compound	space group	system	functional	remark	result	experiment
Ge5SSe2Te2	R-3m	at 4 GPa	HSE06	doubtful: the k-points may have missed a band edge, or a crossing of bands	calculated smallest direct gap 0.262 eV	-
Ti₃Mo₅	Imm2	-	EAM (force field)	without LO-TO splitting	top optical phonon 315 cm⁻¹	-
Ti₃V₂Co₃	Immm	-	MACE-MPA-0 (machine-learned potential)	without LO-TO splitting	top optical phonon 281 cm⁻¹	-
Co6CAs2	P-31m	at 10 GPa	HSE06	-	calculated band gap 0.0 eV	-
TiSe2	P63/mmc	-	LDA	doubtful: it includes the strain energy of another functional's geometry	energy of formation -1.0 eV per atom	-
Pt₃AgSi₆	R-3m	-	MACE-MPA-0 (machine-learned potential)	-	energy of formation -0.3 eV per atom	-
CN	Pnnm	-	r²SCAN	-	calculated smallest direct gap 4.935 eV	-
Pt₈Ni	I4/mmm	-	rMS-RPBEl	doubtful: it includes the strain energy of another functional's geometry	energy of formation 0.0 eV per atom	-
C15 PuRh₂	-	-	r²SCAN	-	density of states within about 0.2 eV of the Fermi level 2.376 states/eV per atom; spin polarisation near the Fermi level 83.49 %; largest spin moment on one atom 5.286 μB	-
Ag₃Bi₂	C2/m	-	PBEsol	without LO-TO splitting	top optical phonon 187 cm⁻¹	-
TaPdNi₂	P4/mmm	-	PBEsol	-	lowest optical phonon at the zone centre (negative if imaginary) 83.43 cm⁻¹	-
CaInVF₆	P312	-	PET-OMat-S (machine-learned potential)	-	bulk modulus 27 GPa	-
IrGa	Pnma	-	SOGGA	doubtful: it relaxed to a cell whose proportions differ from the given one's by over 8%	density of states within about 0.4 eV of the Fermi level 0.594 states/eV per atom	-
NiAs-type PtSn	-	-	TM	-	volume 20 Å³ per atom	volume 19.91 Å³/atom (diffraction)
ordered CdS₀.₂₅Se₀.₅Te₀.₂₅	R3m	-	r²SCAN	-	density 5.399 g/cm³; mean distance to the nearest neighbour 2.640 Å; lattice constant a 4.368 Å; lattice constant c 42.85 Å; mean distance from the Cd site to its 4 nearest neighbours 2.679 Å	-
CaZrSiGeO7	P1	-	r²SCAN	-	energy of formation -3.0 eV per atom	-
wurtzite BeSe	-	-	mTASK	-	mean electron mass 0.37 electron masses	-
α-Ta	-	biaxial ε_∥ = +1%, (111) plane	LDA	-	density of states within about 0.2 eV of the Fermi level 1.330 states/eV per atom; mean Fermi velocity 6.115 10⁵ m/s; energy relative to the unstrained cell 3.273 meV/atom; mean in-plane stress, positive in tension 2.812 GPa	-
CrPd3	I4/mmm	at 2.5 GPa	LAK	-	net moment 0.9 μB per atom	-
HfCr₄Al₃	P4/mmm	-	PBEsol+SOC	-	density of states within about 0.2 eV of the Fermi level 0.634 states/eV per atom; largest spin moment on one atom 2.558 μB; largest orbital moment on one atom, in size 0.056 μB	-
In4Al3P5As2	R3m	-	PET-MAD-S 1.6 (machine-learned potential)	without LO-TO splitting	top optical phonon 447 cm⁻¹	-
ZrAg3	Pm-3m	on the lattice of VAg3	LDA	-	density of states within about 0.2 eV of the Fermi level 1.390 states/eV per atom; mean Fermi velocity 2.639 10⁵ m/s	-
ordered Sn₀.₂₅Si₀.₇₅Pb₂	P3m1	-	PBEsol	-	volume 31 Å³ per atom	-
LaAu₂Zn₂	I4/mmm	-	AM05	-	energy of formation -0.5 eV per atom	-
TiCoC₂	P4/nmm	-	r²SCAN	-	density of states within about 0.2 eV of the Fermi level 0.553 states/eV per atom	-
NiGa2S4	C2/m	-3% biaxial strain in the (001) plane	rev-vdW-DF2	-	lattice constant a 6.083 Å; lattice constant b 3.501 Å; lattice constant c 12.23 Å; density 4.163 g/cm³; mean distance to the nearest neighbour 2.276 Å; shortest distance from Ga to its first shell of neighbours 2.242 Å	-
FeCo₃Ni₃	Cm	-	HISS	-	net moment 1.6 μB per atom	-
ZrMn₆Ge₆	P6/mmm	120° magnetic order	r²SCAN	-	density of states within about 0.4 eV of the Fermi level 0.534 states/eV per atom; largest spin moment on one atom 3.148 μB	ZrMn6Ge6 (P6/mmm): ordered moment 2.06 μB (for Mn, 300 K, neutron powder diffraction)
C₆H₁₄N₈NiO₂	P2₁/c	-	rVV10	-	volume 9 Å³ per atom	volume 8.97 Å³/atom (100 K, diffraction)
Au₄SrAs₂	R-3m	-	r²SCAN	-	density of states within about 0.2 eV of the Fermi level 0.178 states/eV per atom	-
TaAlW2Mo2	I4/mmm	-	r2SCAN+D3(BJ)-ATM	-	volume 16 Å³ per atom	-
Ba₃Ga₂Ge₂	Immm	-	r²SCAN	without LO-TO splitting	top optical phonon 236 cm⁻¹	-